Ta [Cccm] | OFR2 | theoretical band gap 0.00 eV; vs experiment: Ta (Im-3m): band gap = 0 eV (a metal, no gap)
Cu2AuSn [R3m], under 2.5 GPa pressure | EV93 | density of states within about 0.2 eV of the Fermi level 0.231 states/eV per atom
ordered GaTe0.5S0.5 [R3m], uniaxial strain ε = -3% along [1-100] | rev-vdW-DF2 | volume 25.8 Å³/atom
Lu2ZnGe2 [Immm] | DFT-PBEsol | bulk modulus 89 GPa
Sc2CrNi9 [P4/mmm], uniaxial strain ε = +1.5% along [001] | PBEsol+SOC | density of states within about 0.4 eV of the Fermi level 0.858 states/eV per atom | largest spin moment on one atom 1.164 μB | largest orbital moment on one atom, in size 0.011 μB
MnCo4In3 [R-3m], +1.5% biaxial strain in the (0001) plane | DFT-r2SCAN (remark: doubtful) | volume 14.6 Å³/atom
OsS2Br12 [C2/m], under 1.5 GPa pressure | HISS | net moment 0.13 μB/atom
ordered CdS0.2Se0.2Te0.6 [R3m], ordered, space group R3m, 29% unlike pairs | DFT-r2SCAN | energy relative to the R3m order with 14% unlike pairs 1.272 meV/atom
Pb3ZrTi2O9 [P4/mmm], under 3 GPa pressure | DFT (LDA) | theoretical band gap 1.55 eV
C10H7Sb3 [P-1] | HSE06+D3 | density 2.531 g/cm³ | mean distance to the nearest neighbour 1.348 Å | lattice constant a 7.887 Å | lattice constant b 8.308 Å | lattice constant c 10.86 Å | mean distance from the Sb site to its first shell of neighbours 1.886 Å
Nb2MoAl [P4/mmm] | PET-MAD-S 1.6 (machine-learned potential) | energy relative to the Fm-3m order -20.09 meV/atom
Na5PO4Te [P4/nmm] | MACE-MPA-0 (machine-learned potential) | shear modulus (Hill average) 16.28 GPa | Young's modulus (Hill average) 41.78 GPa | elastic constant C11 46.93 GPa | elastic constant C12 27.18 GPa | elastic constant C13 23.39 GPa | elastic constant C33 47.70 GPa
ordered Mg0.5Cd0.25Zn0.25O [P3m1], (0001) in-plane biaxial strain of +2.4% | DFT-PBEsol (remark: doubtful) | mean electronic relative permittivity 4.454 | long-wavelength refractive index (mean over directions) 2.110
chalcopyrite CuAlSe2 [I-42d], (100) in-plane biaxial strain of +3% | DD-r²SCANH | theoretical band gap 2.22 eV; vs experiment: unstrained CuAlSe2 (I-42d): band gap = 2.67 eV (295 K)
PdInSb4 [P4/mmm], with the lattice vectors of PdAgSb4 | DFT (LDA) | density of states within about 0.2 eV of the Fermi level 0.538 states/eV per atom
La4SbS7 [P-4m2], on the lattice of La4AsS7 | DFT-HSE06 | density of states within about 0.4 eV of the Fermi level 0.173 states/eV per atom
SnSiGeO6 [P1], +2.4% biaxial strain in the (010) plane | PET-MAD-S 1.6 (machine-learned potential) | volume 14.9 Å³/atom
MoCo7 [P-6m2] | PET-OMat-S (machine-learned potential) | elastic constant C44 90.97 GPa | Poisson's ratio (Hill average) 0.259 | longitudinal speed of sound in a polycrystal 5.763 km/s | transverse speed of sound in a polycrystal 3.288 km/s | elastic Debye temperature 486.9 K
WPt4 [I4/m], (110)-plane biaxial strain: +2.4%, cell clamped out of plane | DFT-r2SCAN | density of states within about 0.2 eV of the Fermi level 0.858 states/eV per atom | energy relative to the unstrained cell 33.69 meV/atom | mean in-plane stress, positive in tension 13.72 GPa
ordered Hg0.5Mg0.5Te [P3m1] | PET-OMat-S (machine-learned potential) (remark: without LO-TO splitting) | top optical phonon 232 cm-1
Sr3Fe2O4I2 [I4/mmm] | DFT-PBEsol | energy of formation -1.97 eV/atom
ordered HgS0.25Se0.25Te0.5 [Ama2] | DFT-r2SCAN | density 7.683 g/cm³ | mean distance to the nearest neighbour 2.660 Å | lattice constant a 8.947 Å | lattice constant b 8.946 Å | lattice constant c 12.62 Å
RuAl2 [Fddd], +3.6% uniaxial strain along [010] | DFT-HSE06 | volume 14.0 Å³/atom
Co8Fe4AlSi3 [Pm-3m], +3% biaxial strain in the (001) plane | DFT-PBEsol | density of states within about 0.4 eV of the Fermi level 0.968 states/eV per atom | spin polarisation near the Fermi level -59.62 % | largest spin moment on one atom 2.731 μB | energy relative to the unstrained cell 16.37 meV/atom | mean in-plane stress, positive in tension 8.051 GPa
Co3RuAg6Cu6 [Pm], uniaxial strain ε = +1% along [100] | DFT-PBEsol | density of states within about 0.4 eV of the Fermi level 0.702 states/eV per atom | spin polarisation near the Fermi level -46.36 % | largest spin moment on one atom 1.749 μB | energy relative to the unstrained cell 0.650 meV/atom | uniaxial stress, positive in tension 1.619 GPa
Pb3SSe2 [P-3m1], (0001) in-plane biaxial strain of +0.75% | PET-MAD-S 1.6 (machine-learned potential) (remark: without LO-TO splitting) | top optical phonon 194 cm-1
Ta16Cu2Au2AlGa3 [I422] | OFR2 | density of states within about 0.4 eV of the Fermi level 0.664 states/eV per atom
Cu2Cr3NbS8 [R-3m] | DFT-r2SCAN | density 4.270 g/cm³ | mean distance to the nearest neighbour 2.303 Å | lattice constant a 7.093 Å | lattice constant c 16.93 Å | mean distance from the Nb site to its 6 nearest neighbours 2.459 Å
Cs2NaFeBr6 [Fm-3m] | vdW-DF2 (remark: not the ground state) | net moment 0.50 μB/atom
orthorhombic PdSi, uniaxial strain ε = +2.25% along [010] | PET-OMat-S (machine-learned potential) | volume 15.1 Å³/atom; vs experiment: unstrained PdSi (Pnma): volume = 14.51 Å³/atom (diffraction)
FeAsP [P2/m] | mBJ | hole mass (harmonic mean over directions) 0.534 m_e
VMo2NbS8 [P2/m] | PET-OMAD-S (machine-learned potential) (remark: without LO-TO splitting) | top optical phonon 432 cm-1